DFT results

| Crystal | Symmetry | Case | expt. | Method | Result |
|---|---|---|---|---|---|
| epsilon-zirconium(II) hydride | - | at 8 GPa | ZrH2 (I4/mmm) at ambient pressure: density 5.47 g/cm³; ZrH2 (body-centred tetragonal, I4/mmm) at ambient pressure: a = 3.522, c = 4.449 Å (powder, X-ray diffraction) | DFT (PBEsol) | lattice parameter a 3.476 angstrom; cell parameter along the c axis 4.208 angstrom; ρ 6.092 g/cm^3; average nearest-neighbor distance ⟨dNN⟩ 2.031 angstrom; shortest H–neighbor distance in the first coordination shell 2.031 angstrom; longest H bond length in the first coordination shell 2.104 angstrom |
| rock-salt hafnium(IV) carbide | - | at 8 GPa | HfC (Fm-3m) at ambient pressure: a = 4.64 Å; HfC (cubic, Fm-3m) at ambient pressure: density 12.7 g/cm³ | DFT (PBEsol) | lattice parameter a 4.560 angstrom; ρ 13.35 g/cm^3; average nearest-neighbor distance ⟨dNN⟩ 2.280 angstrom; shortest C–neighbor distance in the first coordination shell 2.280 angstrom; longest C bond length in the first coordination shell 2.280 angstrom; volume strain εV -2.911 % |
| ScGaN2 | P3m1 | - | - | DFT (PBEsol) | lattice parameter a 3.358 angstrom; cell parameter along the c axis 5.222 angstrom; ρ 4.645 g/cm^3; average nearest-neighbor distance ⟨dNN⟩ 1.984 angstrom; shortest Ga–neighbor distance in the first coordination shell 1.946 angstrom; longest Ga bond length in the first coordination shell 2.013 angstrom |
| rhombohedral tetraaluminium tricarbide | No. 166 | at 16 GPa | Al4C3 (D7_1, R-3m) at ambient pressure: a = 3.32, c = 24.95 Å; Al4C3 (R-3m) at ambient pressure: density 2.99 g/cm³ (theoretical density) | DFT (PBEsol) | lattice parameter a 3.249 angstrom; cell parameter along the c axis 24.27 angstrom; ρ 3.232 g/cm^3; average nearest-neighbor distance ⟨dNN⟩ 1.913 angstrom; shortest Al–neighbor distance in the first coordination shell 1.870 angstrom; longest Al bond length in the first coordination shell 2.108 angstrom |
| PbSb2O6 (lead metaantimonate) | No. 162 | (0001) in-plane biaxial strain of +2% | unstrained PbSb2O6 (PbSb2O6 type, P-31m): a = 5.3, c = 5.37 Å | DFT (PBEsol) | lattice parameter a 5.441 angstrom; cell parameter along the c axis 5.241 angstrom; ρ 6.755 g/cm^3; average nearest-neighbor distance ⟨dNN⟩ 2.086 angstrom; shortest O–neighbor distance in the first coordination shell 2.026 angstrom; longest O bond length in the first coordination shell 2.026 angstrom |
| KF | Fm-3m | - | a = 5.35 Å (rock-salt, 298 K), density 2.48 g/cm³ (NaCl type, 293 K) | DFT (PBEsol) | lattice parameter a 5.292 angstrom; ρ 2.604 g/cm^3; average nearest-neighbor distance ⟨dNN⟩ 2.646 angstrom; average distance from F to its 6 nearest neighbors 2.646 angstrom |
| LiNO3 | R-3c | +2.4% biaxial strain in the (0001) plane | unstrained LiNO3 (G0_1 type, R-3c): a = 4.68, c = 15.23 Å; unstrained LiNO3 (R-3c): density 2.38 g/cm³ (298 K) | DFT (PBEsol) | lattice parameter a 4.801 angstrom; cell parameter along the c axis 14.73 angstrom; ρ 2.337 g/cm^3; average nearest-neighbor distance ⟨dNN⟩ 1.444 angstrom; shortest O–neighbor distance in the first coordination shell 1.262 angstrom; longest O bond length in the first coordination shell 1.262 angstrom |
| YB6 | Pm-3m | - | a = 4.113 Å (cubic, CsCl type), density 3.7 g/cm³ | DFT (PBEsol) | lattice parameter a 4.076 angstrom; ρ 3.771 g/cm^3; average nearest-neighbor distance ⟨dNN⟩ 1.817 angstrom; shortest Y–neighbor distance in the first coordination shell 2.994 angstrom; longest Y bond length in the first coordination shell 2.994 angstrom |
| Zr (zirconium) | No. 225 | - | Zr (α, P63/mmc): density 6.5 g/cm³ | DFT (PBEsol) | lattice parameter a 4.464 angstrom; ρ 6.811 g/cm^3; average nearest-neighbor distance ⟨dNN⟩ 3.157 angstrom |
| AlCu | P63/mmc | - | AlCu (η, C2/m): density 5.31 g/cm³ | DFT (PBEsol) | lattice parameter a 2.747 angstrom; cell parameter along the c axis 8.088 angstrom; ρ 5.690 g/cm^3; average nearest-neighbor distance ⟨dNN⟩ 2.570 angstrom |
| GaAlO3 | No. 160 | - | - | rev-vdW-DF2 | lattice parameter a 3.029 angstrom; cell parameter along the c axis 19.52 angstrom; ρ 4.649 g/cm^3; average nearest-neighbor distance ⟨dNN⟩ 1.861 angstrom; shortest Al–neighbor distance in the first coordination shell 1.894 angstrom; longest Al bond length in the first coordination shell 2.095 angstrom |
| zinc-blende boron monophosphide | - | under uniaxial strain of +1.2% in the [111] direction | unstrained BP (F-43m): a = 4.538 Å, density 2.9 g/cm³ | DFT (PBEsol) | lattice parameter a 4.535 angstrom; ρ 2.975 g/cm^3; average nearest-neighbor distance ⟨dNN⟩ 1.960 angstrom; shortest B–neighbor distance in the first coordination shell 1.960 angstrom; longest B bond length in the first coordination shell 1.975 angstrom; ⟨ε⊥⟩ -0.109 % |
| Tl3TaS4 | No. 217 | - | a = 7.67 Å (diffraction) | r2SCAN meta-GGA | lattice parameter a 7.743 angstrom; ρ 6.597 g/cm^3; average nearest-neighbor distance ⟨dNN⟩ 2.610 angstrom |
| PbFCl-type lanthanum sulfofluoride | - | - | a = 4.04 Å (PbFCl type, X-ray powder diffraction), density 5.581 g/cm³ (tetragonal PbFCl type, X-ray density) | DFT (PBEsol) | lattice parameter a 4.005 angstrom; cell parameter along the c axis 6.903 angstrom; ρ 5.698 g/cm^3; average nearest-neighbor distance ⟨dNN⟩ 2.671 angstrom |
| cristobalite-like boron orthophosphate | - | - | a = 4.33 Å (powder, X-ray diffraction), density 2.807 g/cm³ (tetragonal, X-ray density, hydrothermally grown) | r2SCAN meta-GGA | lattice parameter a 4.355 angstrom; cell parameter along the c axis 6.661 angstrom; ρ 2.781 g/cm^3; average nearest-neighbor distance ⟨dNN⟩ 1.474 angstrom; shortest O–neighbor distance in the first coordination shell 1.464 angstrom |
| wurtzite zinc(II) sulfide | No. 186 | (0001) in-plane biaxial strain of +1.5% | unstrained ZnS (wurtzite 2H, P63mc): a = 3.81, c = 6.24 Å, density 4.09 g/cm³ (X-ray density) | DFT (PBEsol) | lattice parameter a 3.835 angstrom; cell parameter along the c axis 6.144 angstrom; ρ 4.135 g/cm^3; average nearest-neighbor distance ⟨dNN⟩ 2.327 angstrom; shortest Zn–neighbor distance in the first coordination shell 2.327 angstrom; longest Zn bond length in the first coordination shell 2.336 angstrom |
| chalcopyrite NaPN2 | I-42d | - | a = 4.972, c = 6.976 Å (diffraction) | DFT (PBEsol) | lattice parameter a 4.974 angstrom; cell parameter along the c axis 7.020 angstrom; ρ 3.135 g/cm^3; average nearest-neighbor distance ⟨dNN⟩ 1.835 angstrom; shortest P–neighbor distance in the first coordination shell 1.646 angstrom; longest P bond length in the first coordination shell 1.646 angstrom |
| NbAlC | P4/nmm | - | - | r2SCAN meta-GGA | lattice parameter a 3.163 angstrom; cell parameter along the c axis 7.843 angstrom; ρ 5.584 g/cm^3; average nearest-neighbor distance ⟨dNN⟩ 2.063 angstrom |
| cubic boron monoarsenide | - | at 3 GPa | BAs (cubic, F-43m) at ambient pressure: a = 4.777 Å (298 K); BAs (zincblende, F-43m) at ambient pressure: density 5.22 g/cm³ (300 K) | DFT (PBEsol) | lattice parameter a 4.748 angstrom; ρ 5.319 g/cm^3; average nearest-neighbor distance ⟨dNN⟩ 2.056 angstrom; shortest As–neighbor distance in the first coordination shell 2.056 angstrom; longest As bond length in the first coordination shell 2.056 angstrom; volume strain εV -2.017 % |
| rock-salt ZrC | Fm-3m | at 8 GPa | ZrC (NaCl type, Fm-3m) at ambient pressure: density 6.63 g/cm³ (theoretical density); ZrC (fcc, Fm-3m) at ambient pressure: a = 4.68 Å (pyrolytic deposit) | DFT (PBEsol) | lattice parameter a 4.622 angstrom; ρ 6.943 g/cm^3; average nearest-neighbor distance ⟨dNN⟩ 2.311 angstrom; shortest C–neighbor distance in the first coordination shell 2.311 angstrom; longest C bond length in the first coordination shell 2.311 angstrom; volume strain εV -3.130 % |
| D022 titanium trialuminide | No. 139 | - | a = 3.849 Å (tetragonal), density 3.36 g/cm³ | DFT (PBEsol) | lattice parameter a 3.817 angstrom; cell parameter along the c axis 8.546 angstrom; ρ 3.436 g/cm^3; average nearest-neighbor distance ⟨dNN⟩ 2.699 angstrom; shortest Al–neighbor distance in the first coordination shell 2.699 angstrom; longest Al bond length in the first coordination shell 2.865 angstrom |
| Sc3InN4 | No. 166 | - | - | DFT (PBEsol) | lattice parameter a 3.207 angstrom; cell parameter along the c axis 31.10 angstrom; ρ 5.499 g/cm^3; average nearest-neighbor distance ⟨dNN⟩ 2.246 angstrom |
| SrMg2N2 | No. 164 | - | a = 3.622, c = 6.359 Å | DFT (PBEsol) | lattice parameter a 3.607 angstrom; cell parameter along the c axis 6.325 angstrom; ρ 3.827 g/cm^3; average nearest-neighbor distance ⟨dNN⟩ 2.272 angstrom; shortest Mg–neighbor distance in the first coordination shell 2.158 angstrom; longest Mg bond length in the first coordination shell 2.237 angstrom |
| cubic zinc telluride | - | - | a = 6.102 Å (300 K), density 5.51 g/cm³ (300 K) | DFT (PBEsol) | lattice parameter a 6.068 angstrom; ρ 5.736 g/cm^3; average nearest-neighbor distance ⟨dNN⟩ 2.628 angstrom; average distance from Te to its 4 nearest neighbors 2.628 angstrom |
| YScGaN3 | No. 156 | (0001) in-plane biaxial strain of -1.5% | - | DFT (PBEsol) | lattice parameter a 3.182 angstrom; cell parameter along the c axis 7.746 angstrom; ρ 6.003 g/cm^3; average nearest-neighbor distance ⟨dNN⟩ 2.219 angstrom; shortest Ga–neighbor distance in the first coordination shell 2.163 angstrom; longest Ga bond length in the first coordination shell 2.193 angstrom |
| tetragonal lanthanum carbide | - | (001) in-plane biaxial strain of -1.2% | unstrained LaC2 (C11 type, tetragonal, I4/mmm): density 5.3 g/cm³; unstrained LaC2 (C11, I4/mmm): a = 3.93, c = 6.56 Å | r2SCAN meta-GGA | lattice parameter a 3.907 angstrom; cell parameter along the c axis 6.586 angstrom; ρ 5.383 g/cm^3; average nearest-neighbor distance ⟨dNN⟩ 1.742 angstrom; shortest C–neighbor distance in the first coordination shell 1.288 angstrom; longest C bond length in the first coordination shell 1.288 angstrom |
| TaWMoRu | No. 216 | - | - | DFT (PBEsol) | lattice parameter a 6.273 angstrom; ρ 15.12 g/cm^3; average nearest-neighbor distance ⟨dNN⟩ 2.716 angstrom |
| Ti2AlC MAX phase | P63/mmc | -1.5% biaxial strain in the (0001) plane | unstrained Ti2AlC (211 MAX phase, P63/mmc): density 4.1 g/cm³; unstrained Ti2AlC (Cr2AlC type, P63/mmc): a = 3.04 Å | DFT (PBEsol) | lattice parameter a 2.992 angstrom; cell parameter along the c axis 13.73 angstrom; ρ 4.201 g/cm^3; average nearest-neighbor distance ⟨dNN⟩ 2.272 angstrom; shortest Al–neighbor distance in the first coordination shell 2.865 angstrom; longest Al bond length in the first coordination shell 2.992 angstrom |
| 3R-calcium disilicide | - | at 2 GPa | CaSi2 (3-layer polytype, R-3m) at ambient pressure: a = 3.825, c = 15.882 Å (powder X-ray diffraction); CaSi2 (C12, R-3m) at ambient pressure: density 2.5 g/cm³ | DFT (PBEsol) | lattice parameter a 3.775 angstrom; cell parameter along the c axis 15.51 angstrom; ρ 2.506 g/cm^3; average nearest-neighbor distance ⟨dNN⟩ 2.600 angstrom; shortest Ca–neighbor distance in the first coordination shell 3.024 angstrom; longest Ca bond length in the first coordination shell 3.071 angstrom |
| TiSiC2 | No. 156 | under uniaxial strain of +2% in the [1-100] direction | - | r2SCAN meta-GGA | lattice parameter a 3.283 angstrom; cell parameter along the c axis 5.094 angstrom; ρ 3.531 g/cm^3; average nearest-neighbor distance ⟨dNN⟩ 1.917 angstrom; shortest Ti–neighbor distance in the first coordination shell 1.975 angstrom; longest Ti bond length in the first coordination shell 2.117 angstrom |
| bcc molybdenum | - | at 15 GPa | Mo (Im-3m) at ambient pressure: density 10220 kg/m³ (>99% pure); Mo (bcc, Im-3m) at ambient pressure: a = 3.15 Å (298 K) | DFT (PBEsol) | lattice parameter a 3.080 angstrom; ρ 10.91 g/cm^3; average nearest-neighbor distance ⟨dNN⟩ 2.667 angstrom; shortest Mo–neighbor distance in the first coordination shell 2.667 angstrom; longest Mo bond length in the first coordination shell 2.667 angstrom; volume strain εV -4.690 % |
| GeSiC2 | No. 160 | (0001) in-plane biaxial strain of +2% | - | DFT (PBEsol) | lattice parameter a 3.210 angstrom; cell parameter along the c axis 16.09 angstrom; ρ 4.327 g/cm^3; average nearest-neighbor distance ⟨dNN⟩ 1.781 angstrom; shortest Si–neighbor distance in the first coordination shell 1.960 angstrom; longest Si bond length in the first coordination shell 1.960 angstrom |